First-principles data

Crystal	Symmetry	Case	Theory	Result	observed
Ca4 In2 N1	Cmmm	-	r²SCAN+rVV10	volume 25 Å³/atom	-
CaY2Te2Se	Immm	-	r²SCAN+rVV10, for the best-conducting or the mean polarisation	energy of the lowest plasmon for the best-conducting or the mean polarisation 1.89 eV	-
Cd1 F3 Na1	R3c	-	HSE06	calculated band gap 5.6 eV	-
Ca2 F18 Pb7	P42/mnm	-	PBEsol	electronic permittivity 3.19; lowest optical vibration at Γ 42 cm⁻¹; highest vibration at Γ, with the longitudinal shift 355 cm⁻¹	-
H1 Li1 Pd2	I4/mmm	-	r²SCAN	density 8.38 g/cm³; energy above competing phases 9 meV/atom; cohesive energy 3.36 eV/atom; states at Fermi level 0.30 per eV per atom	-
F6 In3 Na1 O2	P-3m1	-	r²SCAN	volume 15 Å³/atom	-
Ba1 F1 Sb1 Se2	P21/m	-	r²SCAN+rVV10	density 5.53 g/cm³; energy above competing phases 20 meV/atom; cohesive energy 4.18 eV/atom	-
Al5 Ba1 Pd2	Immm	wavelength: 633, thickness: 10	PBEsol	yellowness b* 3; chroma C* 4; share of sunlight that a flat surface absorbs 37 %; transmittance of daylight through a film 10 nm thick 22 %; width of the hyperbolic range of photon energy 0.00 eV; contrast of the reflectance between polarisations at 633 nm 8 points	-
Cd2ZnGe3O9	P-3	-	r²SCAN	mean electron effective mass 0.25 m_e	-
Ir2 Ni1 Zr1	P4/mmm	-	r²SCAN	density 15.08 g/cm³; energy above competing phases 19 meV/atom; cohesive energy 6.81 eV/atom; states at Fermi level 0.70 per eV per atom	-
Ac2SnTe4Se3	Amm2	-	r²SCAN+rVV10	calculated band gap 0.0 eV	-
NaLiTl	Cmcm	-	r²SCAN	density 5.34 g/cm³; energy above competing phases 55 meV/atom; cohesive energy 1.74 eV/atom; states at Fermi level 0.32 per eV per atom	-
Rb1 Sb3 Se5	Pnma	-	r²SCAN	electronic permittivity 11.83	-
Ga1 In3 Sn1	P21/m	wavelength: 633, thickness: 10	r²SCAN, from the optical spectrum	plasma energy of the free electrons 7.82 eV	-
europium orthosilicate (Eu2SiO4)	P21/c	-	r²SCAN, quasi-harmonic to first order	mean linear thermal expansion at 300 K by r2SCAN 10.3 10⁻⁶/K; mean linear thermal expansion from 300 to 1000 K by r2SCAN 11.3 10⁻⁶/K; mean Grüneisen parameter at 300 K by r2SCAN 1.26; thermal pressure coefficient at 300 K by r2SCAN 2.87 MPa/K	-
Ho2Sb5	P21/m	-	r²SCAN+rVV10	volume 28 Å³/atom	volume = 27.37 Å³/atom (diffraction)
Rb3YF6	I4/mmm	-	HSE06	net magnetic moment 0.0 μB/atom	-
SrYbIn2Sn2	P-6m2	-	PBE	net magnetic moment 0.0 μB/atom	-
3R beta-copper(I) thiocyanate	R3m	-	r²SCAN+D4	net magnetic moment 0.0 μB/atom	-
sodium thioarsenite (Na3AsS3)	P213	-	r²SCAN	formation energy -1.0 eV/atom	-
Ag1 Hg1 I6 Sc1	P312	-	HSE06	calculated band gap 1.4 eV	-
AgI2	R-3m	-	r²SCAN+rVV10	net magnetic moment 0.0 μB/atom	-
Ra2CaBr6	P-62m	-	r²SCAN+rVV10, harmonic	lowest optical phonon at Γ (negative if imaginary) by r2SCAN 53 cm⁻¹; highest phonon at Γ without the LO shift by r2SCAN 150 cm⁻¹; lowest phonon among the waves that double the cell (negative if imaginary) by r2SCAN -9 cm⁻¹; top of the phonon spectrum by r2SCAN 189 cm⁻¹	-
Al1 Cu42 Ni8 Pa14	P-6	-	r²SCAN, from the Fermi surface	mean plasma frequency 0.91 eV	-
Ga1 Ir1 Mo1	F-43m	-	vdW-DF-cx	net magnetic moment 0.0 μB/atom	-
CaSc2P2	I4/mmm	-	PBEsol, harmonic	lowest optical phonon at Γ (negative if imaginary) by PBEsol 60 cm⁻¹; highest phonon at Γ without the LO shift by PBEsol 328 cm⁻¹; lowest phonon among the waves that double the cell (negative if imaginary) by PBEsol -33 cm⁻¹; most imaginary phonon (negative, or 0 if there is none) by PBEsol -33 cm⁻¹; top of the phonon spectrum by PBEsol 335 cm⁻¹	-
Ga1 Rh3 Y2	R-3m	-	r²SCAN+rVV10	volume 18 Å³/atom	-
Ga8 Pt3 Zn1	Pm-3m	-	PBEsol	net magnetic moment 0.0 μB/atom	-
F4 Ga1 Na1	Cmc21	-	r²SCAN	net magnetic moment 0.0 μB/atom	-
RbTlO	C2/m	-	r²SCAN+rVV10	volume 25 Å³/atom	-
Ag11 K3 Pd4	P6/mmm	-	r²SCAN	formation energy 0.0 eV/atom	-
ordered Mg0.5Zn1.5TiO4	P2221	-	HSE06	calculated least direct gap 4.17 eV	-